DFT results

When WMo2Mn (Imm2, no. 44) is calculated with r2SCAN+rVV10, the cell volume per atom is 14 Å³/atom. We ran WC on La2LuO3 (P-3m1) and found that its cell volume per atom is 15 Å³/atom. We ran r2SCAN+rVV10 on MoCl6 (R-3, no. 148) (P = 8 GPa) and found that its cell volume per atom is 20 Å³/atom. When Zr2RuIn (P4/mmm, no. 123) is calculated with PET-MAD-S 1.6 (machine-learned potential), the cell volume per atom is 20 Å³/atom. We ran DFT (PBEsol) on In3GaGe4O14 (R-3m, no. 166) and found that its cell volume per atom is 10 Å³/atom. When Ta2TiCN2 (Ama2, no. 40) is calculated with hybrid DFT (HSE06), the cell volume per atom is 11 Å³/atom. We ran rVV10 on SiS (Cmc21, no. 36) (biaxially strained by +1% in the (010) plane) and found that its cell volume per atom is 23 Å³/atom. When BeZnSeTe (R3m, no. 160) is calculated with DFT (PBEsol), the cell volume per atom is 22 Å³/atom. When Ni3Au2Bi (P-6m2, no. 187) is calculated with SevenNet-0 (machine-learned potential), the cell volume per atom is 17 Å³/atom. We ran rVV10 on Bi2Sb2SSeTe4 (Cm, no. 8) and found that its cell volume per atom is 32 Å³/atom. We ran GAM on Ga7Sb5As2 (R3m) and found that its cell volume per atom is 30 Å³/atom. When In2GaP2As (I-4m2, no. 119) (biaxially strained by -1.5% in the (001) plane) is calculated with DFT (PBEsol), the cell volume per atom is 24 Å³/atom. We ran Vashishta (force field) on wurtzite InP (P63mc) (-4.5% biaxial strain in the (10-10) plane) and found that its cell volume per atom is 25 Å³/atom. When unstrained InP (F-43m) is measured, the volume is 25.41 Å³/atom (diffraction). We ran DFT (PBEsol) on Sn2ClF5 (I4mm, no. 107) and found that its cell volume per atom is 22 Å³/atom. We ran mBEEF on HfTiAgCu (P4mm, no. 99) and found that its cell volume per atom is 16 Å³/atom. When Ta3CuZn2 (P4/mmm, no. 123) is calculated with hybrid DFT (HSE06), the cell volume per atom is 16 Å³/atom.